Compound; Space group; System; Theory; Volume per atom [Å3/atom]; experimental value
tetragonal SnVZr; I4/mmm; -; HSEsol+SOC; 18.8; -
monoclinic GeKMg₃P₄Rb; P2; -1.2% axial strain in the [001] direction; r²SCAN; 25.1; -
tetragonal ordered ZnSe₀.₂₅S₀.₅Te₀.₂₅; I4̄; (100)-plane biaxial strain: -1%; GGA-PBEsol; 21.8; -
Al2Te5; Cmc21; +2% biaxial strain in the (001) plane; rVV10; 34.5; -
orthorhombic ordered NiGe₀.₅Si₀.₅; Pmn2₁; -; r²SCAN; 12.6; -
rhombohedral ordered Cs₀.₅RbNa₁.₅As; R3̄m; -; r2SCANh; 38.0; -
cubic AlMn₄Nb; F4̄3m; -; r²SCAN; 15.6; -
TiP-type molybdenum monocarbide; -; at 12 GPa; HSE; 9.9; -
cubic AuClCsRb; F4̄3m; -; OFR2; 33.7; -
3R-molybdenum(IV) telluride; -; -; r2SCAN+rVV10; 25.9; MoTe2 (P63/mmc): volume 24.96 Å³/atom (diffraction)
Mg2H2O3; P-3m1; -2% uniaxial strain along [11-20]; HSE06+D3; 8.2; -
trigonal Ge₂Pt₂Rh; P3̄m1; -; AM05; 16.2; -
KTlCu4Nb2S8; Pm; -; r²SCAN; 23.5; -
tetragonal ordered Sr₀.₅Ca₀.₅S; P4/mmm; (001)-plane biaxial strain: -1.5%; PET-MAD-S 1.6 (machine-learned potential); 24.9; -
monoclinic K₂CN₂ (dipotassium cyanamide); C2/m; -; GGA-PBEsol; 17.5; -
HgCdSe2; Pmc21; -; r²SCAN; 29.2; -